HSE predicts that Ga₈P₄As₃Sb [P3m1] (-1% uniaxial strain parallel to [112̄0]) has a calculated VBM–CBM gap of 0.37 eV.
r2SCAN-L predicts that Lu₄CO₃ [Cmmm] has a calculated VBM–CBM gap of 0.00 eV.
PBEsol+DMFT gives LiAgCrO4 [I-4] (on the lattice of LiAgMoO4) a calculated VBM–CBM gap of 0.98 eV.
mBEEF gives Cr2CoB2 [Immm] a calculated VBM–CBM gap of 0.00 eV.
revM06 predicts that anatase TiO2 [I41/amd] (-0.5% uniaxial strain along [100]) has a calculated VBM–CBM gap of 5.84 eV. Experimentally, unstrained TiO2 (anatase, I41/amd) has a band gap of 3.2 eV.
HSE predicts that AlNi₄Ca₄ [C2/m] ((010) biaxial strain, ε = -0.75%) has a calculated VBM–CBM gap of 0.00 eV.
HSE predicts that KNaNb2O6 [Amm2] has a calculated VBM–CBM gap of 3.56 eV.
LDA gives GeSi5 [C222] (-1.5% biaxial strain in the (001) plane) a calculated VBM–CBM gap of 0.19 eV.
r²SCAN predicts that NiPt₇ [Fm3̄m] (AFM stacking of FM (001) layers) has a calculated VBM–CBM gap of 0.00 eV.
BLYP predicts that Sn3Zn3Se5Te [P4mm] has a calculated VBM–CBM gap of 0.00 eV.
rev-vdW-DF2 predicts that SnGeO₂ [Pc] (biaxially strained by +1% in the (010) plane, cell otherwise fixed) has a calculated VBM–CBM gap of 1.77 eV.
GGA-PBEsol predicts that Zn₂HgMgTe₄ [C2] has a calculated VBM–CBM gap of 0.85 eV.